Calculated properties

magnesite (MgCO3) [R-3c] | r²SCAN (remark: without LO-TO splitting) | maximum zone-center phonon frequency (no LO-TO splitting): 1458 1/cm; vs observed: highest zone-centre phonon 1446 cm⁻¹ (single crystal, Raman)
Zr6AlSiC4 [P-6m2, No. 187] | PET-OMat-S (machine-learned potential) (remark: without LO-TO splitting) | maximum zone-center phonon frequency (no LO-TO splitting): 586 1/cm
ordered Ga0.875Al0.125P0.375As0.625 [Cm, No. 8] | HSE06@PBE | calculated band gap: 1.50 eV
ScAgO3 (scandium silver oxide) [P6_3cm, No. 185] | HSE06 | calculated band gap: 0.42 eV
zinc blende Si0.5Sn0.5, +2% uniaxial strain along [111] | PET-OMat-S (machine-learned potential) | minimum optical phonon frequency ω_min at the Γ point (imaginary modes negative): 327.2 1/cm
HfZr2TiO8 [I-42m], +3% uniaxial strain along [100] | r²SCAN | mean atomic volume: 11.1 A^3/atom
HfZrTa2S8 [P2/m] | PBE+D3(BJ) | mean bond length between the S site and its 3 nearest neighbours: 2.505 Å
Mg2ZnO3 (magnesium zinc oxide) [Immm, No. 71], +1.5% biaxial strain in the (001) plane | PBEsol | minimum optical phonon frequency ω_min at the Γ point (imaginary modes negative): 156.5 1/cm | mean electronic dielectric constant ε_∞: 3.835 | n_avg (long-wavelength limit, mean over directions): 1.958
CuBiBr2I2 [P2/m], at 4.5 GPa | r2SCAN+rVV10 | calculated E_g (direct): 0.728 eV
YGa2BN4 [P3m1, No. 156] | r²SCAN | harmonic mean of the directional hole effective masses: 0.758 m0
Zn2HfGeO6 [R3, No. 146] | SevenNet-l3i5+D3(BJ) (machine-learned potential) | formation energy from the elements: -2.13 eV atom⁻¹
Sr2BiTaO6 [I4/m] | LDA | formation energy from the elements: -2.89 eV atom⁻¹